DFT results

| crystal | space group | system | method | result | lab value |
|---|---|---|---|---|---|
| Pt2Pb7Sn | Cm, monoclinic | -0.5% isotropic strain within the (001) plane | DFT (PBEsol) | a-axis lattice constant 9.361 angstrom; b lattice parameter 9.345 angstrom; c 6.006 angstrom; calculated density 12.39 g/cc; average nearest-neighbour interatomic distance 2.856 angstrom; minimum distance from Pt to its nearest neighbors 2.742 angstrom | - |
| ZnSiSe3 | Cm, monoclinic | at 1.5 gigapascals | rVV10 | a-axis lattice constant 14.42 angstrom; b lattice parameter 3.600 angstrom; c 9.037 angstrom; calculated density 4.698 g/cc; average nearest-neighbour interatomic distance 2.392 angstrom; minimum distance from Si to its nearest neighbors 2.300 angstrom | - |
| BN | Fmm2, orthorhombic | +1.2% isotropic strain within the (010) plane | rev-vdW-DF2 | a-axis lattice constant 2.543 angstrom; b lattice parameter 6.564 angstrom; c 4.397 angstrom; calculated density 2.247 g/cc; average nearest-neighbour interatomic distance 1.467 angstrom; minimum distance from N to its nearest neighbors 1.467 angstrom | unstrained BN (zinc blende (c-BN), F-43m): density 3.47 g/cm³ |
| KFeCl3 | Pnma, orthorhombic | -0.75% isotropic strain within the (010) plane | DFT (PBEsol) | a-axis lattice constant 8.519 angstrom; b lattice parameter 3.681 angstrom; c 14.08 angstrom; calculated density 3.029 g/cc; average nearest-neighbour interatomic distance 2.543 angstrom; minimum distance from K to its nearest neighbors 3.105 angstrom | KFeCl3 (Pnma): a = 8.715, b = 3.845, c = 14.15 Å (diffraction, on the paper's own axes) |
| Sn6S5Se | Amm2, orthorhombic | at 1 gigapascals | DFT (PBEsol) | a-axis lattice constant 12.14 angstrom; b lattice parameter 4.045 angstrom; c 11.22 angstrom; calculated density 5.732 g/cc; average nearest-neighbour interatomic distance 2.611 angstrom; minimum distance from Se to its nearest neighbors 2.724 angstrom | - |
| La2ZnTi3O10 | I-4m2 | - | DFT (PBE) | a-axis lattice constant 3.841 angstrom; c 27.40 angstrom; calculated density 5.313 g/cc; average nearest-neighbour interatomic distance 1.990 angstrom; minimum distance from La to its nearest neighbors 2.508 angstrom; maximum first-shell bond length around lanthanum 2.927 angstrom | - |
| SnGe2Si3N8 | Pm, monoclinic | - | DFT (PBEsol) | a-axis lattice constant 7.853 angstrom; b lattice parameter 3.044 angstrom; c 8.007 angstrom; calculated density 4.577 g/cc; average nearest-neighbour interatomic distance 1.776 angstrom; β (conventional cell) 119.3 degrees | - |
| CuPd5P2As2 | Fmm2, orthorhombic | +1.2% isotropic strain within the (010) plane | DFT (PBEsol) | a-axis lattice constant 7.775 angstrom; b lattice parameter 8.121 angstrom; c 11.13 angstrom; calculated density 7.634 g/cc; average nearest-neighbour interatomic distance 2.381 angstrom; minimum distance from Cu to its nearest neighbors 2.375 angstrom | - |
| cubic GeSe | - | - | rev-vdW-DF2 | a-axis lattice constant 5.639 angstrom; calculated density 5.616 g/cc; average nearest-neighbour interatomic distance 2.819 angstrom; minimum pair distance r_min around Ge sites 2.819 angstrom | a = 5.73 Å (high-temperature cubic B1); GeSe (Pnma): density 5.6 g/cm³ |
| In2TeS | Ama2, orthorhombic | at 2 gigapascals | DFT (LDA) | a-axis lattice constant 6.637 angstrom; b lattice parameter 11.04 angstrom; c 10.97 angstrom; calculated density 6.435 g/cc; average nearest-neighbour interatomic distance 2.733 angstrom; minimum distance from In to its nearest neighbors 2.478 angstrom | - |
| Cr6RuIrN2 | P4/mmm, tetragonal | +3% isotropic strain within the (001) plane | DFT (PBE) | a-axis lattice constant 3.922 angstrom; c 7.494 angstrom; calculated density 9.121 g/cc; average nearest-neighbour interatomic distance 2.076 angstrom; minimum distance from Ir to its nearest neighbors 2.713 angstrom; maximum first-shell bond length around iridium 2.774 angstrom | - |
| CdSnO2 | P2_1/m, monoclinic | at 6 gigapascals | PBE+D3(BJ) | a-axis lattice constant 4.990 angstrom; b lattice parameter 3.361 angstrom; c 7.593 angstrom; calculated density 6.933 g/cc; average nearest-neighbour interatomic distance 2.106 angstrom; minimum distance from Cd to its nearest neighbors 2.223 angstrom | - |
| ZrVN2 | P-3m1, trigonal | -3% isotropic strain within the (0001) plane | DFT (PBEsol) | a-axis lattice constant 2.848 angstrom; c 5.619 angstrom; calculated density 7.158 g/cc; average nearest-neighbour interatomic distance 2.108 angstrom; minimum distance from V to its nearest neighbors 2.048 angstrom; maximum first-shell bond length around vanadium 2.048 angstrom | - |
| AgO4I | I-42m | -0.5% biaxial strain in the (001) plane | PBE+D3(BJ) | a-axis lattice constant 5.194 angstrom; c 7.169 angstrom; calculated density 5.131 g/cc; average nearest-neighbour interatomic distance 1.913 angstrom; minimum distance from O to its nearest neighbors 1.811 angstrom; maximum first-shell bond length around oxygen 1.811 angstrom | unstrained AgO4I (I41/a): density 5.57 g/cm³ |
| CrNiAs6P2 | P-31c, trigonal | - | DFT (PBE) | a-axis lattice constant 6.542 angstrom; c 9.078 angstrom | - |
| ZrBr4 | P2/c, monoclinic | -3% isotropic strain within the (001) plane | r²SCAN+D3(BJ) | a-axis lattice constant 6.502 angstrom; b lattice parameter 7.569 angstrom; c 6.594 angstrom; calculated density 4.348 g/cc; average nearest-neighbour interatomic distance 2.548 angstrom; minimum distance from Br to its nearest neighbors 2.477 angstrom | unstrained ZrBr4 (phase not stated): density 3.98 g/cm³ (cubic) |
| CoNi2Si6 | Immm, orthorhombic | -0.75% isotropic strain within the (001) plane | DFT (PBEsol) | a-axis lattice constant 3.755 angstrom; b lattice parameter 5.292 angstrom; c 11.41 angstrom; calculated density 5.050 g/cc; average nearest-neighbour interatomic distance 2.296 angstrom; minimum distance from Ni to its nearest neighbors 2.306 angstrom | - |
| β-Si3N4 | P63/m | -0.75% biaxial strain in the (0001) plane | DFT (PBE) | a-axis lattice constant 7.603 angstrom; c 2.935 angstrom; calculated density 3.171 g/cc; average nearest-neighbour interatomic distance 1.735 angstrom; minimum distance from N to its nearest neighbors 1.732 angstrom; maximum first-shell bond length around nitrogen 1.744 angstrom | unstrained Si3N4 (β, P63/m): a = 7.606, c = 2.909 Å, density 3200 kg/m³ |
| SiO2 | C2, monoclinic | +1.5% isotropic strain within the (001) plane | DFT (PBE) | a-axis lattice constant 7.779 angstrom; b lattice parameter 12.25 angstrom; c 4.933 angstrom; calculated density 1.865 g/cc; average nearest-neighbour interatomic distance 1.632 angstrom; minimum distance from Si to its nearest neighbors 1.622 angstrom | unstrained SiO2 (phase not stated): density 2.65 g/cm³ (crystalline) |
| LiI | Fm-3m | - | DFT (r2SCAN) | a-axis lattice constant 5.995 angstrom; calculated density 4.127 g/cc; average nearest-neighbour interatomic distance 2.997 angstrom; minimum distance from I to its nearest neighbors 2.997 angstrom; maximum first-shell bond length around iodine 2.997 angstrom | a = 6.01 Å (rock salt), density 4.06 g/cm³ (B1) |
| Pt6GeSi2 | P-6 | +1.5% biaxial strain in the (0001) plane | DFT (r2SCAN) | a-axis lattice constant 6.633 angstrom; c 3.533 angstrom; calculated density 16.03 g/cc; average nearest-neighbour interatomic distance 2.476 angstrom; minimum distance from Si to its nearest neighbors 2.439 angstrom; maximum first-shell bond length around silicon 2.645 angstrom | - |
| Pa | I4/mmm | - | DFT (PBEsol) | a-axis lattice constant 3.863 angstrom; c 3.139 angstrom; calculated density 16.38 g/cc; average nearest-neighbour interatomic distance 3.139 angstrom | a = 3.92 Å (bc tetragonal), density 15.4 g/cm³ (tetragonal, 298 K) |
| Fe8Zn5B4 | Cmmm, orthorhombic | - | DFT (PBE) | a-axis lattice constant 8.359 angstrom; b lattice parameter 15.40 angstrom; c 2.756 angstrom | - |
| PtPd2NiSi4 | Pm, monoclinic | uniaxial strain ∥ [010]: +1.5% | DFT (PBE) | a-axis lattice constant 5.497 angstrom; b lattice parameter 3.556 angstrom; c 5.938 angstrom; calculated density 8.284 g/cc; average nearest-neighbour interatomic distance 2.395 angstrom; minimum distance from Si to its nearest neighbors 2.364 angstrom | - |